We ran Tersoff (force field) on 4H-silicon carbide in P6_3mc, no. 186 (ε_biax = +1.5% in the (0001) plane, all other strains zero) and found that its lowest ω_opt(Γ) (< 0 if imaginary) is 230.5 1/cm.
We ran DFT (LDA) on an atomically thin sheet of Bi2AsSb3Se4Te5 (remark: doubtful) and found that its valence band maximum below the vacuum level is 5.2 eV.
We ran DFT-PBEsol on Sr4ScNbO8 in C2/m, no. 12 (remark: doubtful: it includes the strain energy of another functional's geometry) and found that its ΔEf is -3.1 eV per atom.
We ran DFT-PBE on YLuO3 in R32, no. 155 and found that its lowest ω_opt(Γ) (< 0 if imaginary) is 125.1 1/cm.
When A15 trichromium silicide is calculated with optB88-vdW, the volume is 11 Å³/atom. As measured, Cr3Si (Pm-3n) has a volume of 11.81 Å³/atom (diffraction).
When PbCaRu2O6 in I-42m, no. 121 is calculated with DFT-PBE, the ρ_calc is 7.443 g/cm³, the mean nearest-neighbor separation is 2.102 Å, the lattice parameter a is 5.506 Å, the lattice parameter c is 8.028 Å and the average Pb-site bond length (8 nearest neighbors) is 2.652 Å.
When GeSi5 in Pm (+3.6% shear strain between [010] and [001]) is calculated with Tersoff (force field), the elastic strain energy is 3.899 meV per atom and the τ is 1.696 GPa.
We ran MACE-MPA-0 (machine-learned potential) on CuSnP2 in I-42d, no. 122 and found that its bulk modulus is 62 GPa.
We ran SevenNet-0 (machine-learned potential) on LaLuSc2O6 in P4/mmm (remark: without LO-TO splitting) and found that its highest optical phonon frequency at Γ is 781 1/cm.
When Y2O3 in R-3c is calculated with DFT-PBEsol, the calculated minimum direct band gap is 4.556 eV. In experiments on Y2O3 (Ia-3), the band gap is 5.6 eV (approximate).
We ran DFT (r2SCAN) on a sheet of Pt2STe (+0.5% uniaxial strain along a shortest lattice vector) and found that its mean density of states in a window of roughly ±0.2 eV centred on EF is 0.523 states/eV per atom.
When an atomically thin sheet of tungsten ditelluride is calculated with rSCAN, the calculated minimum direct band gap is 1.117 eV.
We ran WC on vacancy-ordered double perovskite rubidium hexachlorostannate in Fm-3m, no. 225 (remark: doubtful) and found that its direction-averaged hole mass mh (harmonic mean) is 1.474 m_e.
When hexagonal yttrium oxysulfide is calculated with DFT-PBEsol, the direction-averaged hole mass mh (harmonic mean) is 0.979 m_e.
We ran revPBE on Zr2CSn MAX phase and found that its mean density of states in a window of roughly ±0.2 eV centred on EF is 0.407 states/eV per atom.
When Mn2CoFe in P4/mmm, no. 123 is calculated with DFT (r2SCAN) (remark: doubtful), the total magnetic moment per atom is 1.8 Bohr magnetons per atom.
When LaIrGe in I4_1md, no. 109 is calculated with DFT (r2SCAN), the ρ_calc is 9.841 g/cm³, the mean nearest-neighbor separation is 2.670 Å, the lattice parameter a is 4.378 Å, the lattice parameter c is 14.22 Å and the average Ir-site bond length (3 nearest neighbors) is 2.452 Å.
When BiGe2SbSe5 in P3m1, no. 156 is calculated with PET-OMat-S (machine-learned potential) (remark: doubtful: it includes the strain energy of another functional's geometry), the ΔEf is -0.3 eV per atom.
We ran DFT-PBE on In3GaNAs3 in R3m, no. 160 and found that its mean density of states in a window of roughly ±0.2 eV centred on EF is 0.139 states/eV per atom.
When HfSn2SiO8 in Pmmm is calculated with DFT (r2SCAN), the volume is 11 Å³/atom.
We ran SevenNet-0 (machine-learned potential) on Au2O3F in R-3m, no. 166 (remark: without LO-TO splitting) and found that its highest optical phonon frequency at Γ is 521 1/cm.
When In4Al2P3Sb3 in Cm, no. 8 (-1.5% (001) biaxial strain) is calculated with DFT-PBEsol (remark: doubtful: the gap is so narrow that the bands may be crossed or inverted), the calculated electronic band gap is 0.1 eV.
We ran DFT-PBE on Lu2Mn6Rh3C6 in P6/mmm, no. 191 and found that its largest on-site spin moment is 1.500 Bohr magnetons.
When WMoN2 in P6_3/mmc, no. 194 (ε_biax = +1.5% in the (0001) plane, all other strains zero) is calculated with PET-OMat-S (machine-learned potential), the lowest ω_opt(Γ) (< 0 if imaginary) is 71.31 1/cm.
We ran DFT-PBE on NbPtS4 in P2/m, no. 10 (at a pressure of 1 GPa) and found that its mean density of states in a window of roughly ±0.2 eV centred on EF is 0.621 states/eV per atom.
When zinc-blende aluminum nitride is calculated with PW91, the conduction-band effective mass is 0.38 m_e.
We ran MACE-MPA-0 (machine-learned potential) on CuCdS2 in P-4m2, no. 115 (at a pressure of 4 GPa) and found that its volume is 20 Å³/atom.
When WMoS2Se2 in P3m1, no. 156 (at a pressure of 1 GPa) is calculated with PBE+D3(BJ), the calculated electronic band gap is 0.7 eV. In experiments on WMoS2Se2 (alloy, P63/mmc), the optical gap is 1.74 eV (nanostructure, UV-Vis absorbance).
When delta-titanium nitride (+3.6% shear deformation between [110] and [001]) is calculated with PET-OMAD-S (machine-learned potential) (remark: without LO-TO splitting), the highest optical phonon frequency at Γ is 538 1/cm.
We ran optB88-vdW on tantalum trialuminide in Cmmm, no. 65 (remark: without LO-TO splitting) and found that its highest optical phonon frequency at Γ is 341 1/cm.
When FeCo3S8 in R-3, no. 148 (+2% (0001) biaxial strain) is calculated with HSEsol, the total magnetic moment per atom is 0.2 Bohr magnetons per atom.
When HfNi2Si2 in I4/mmm, no. 139 (+1% (001) biaxial strain) is calculated with DFT (r2SCAN), the volume is 13 Å³/atom.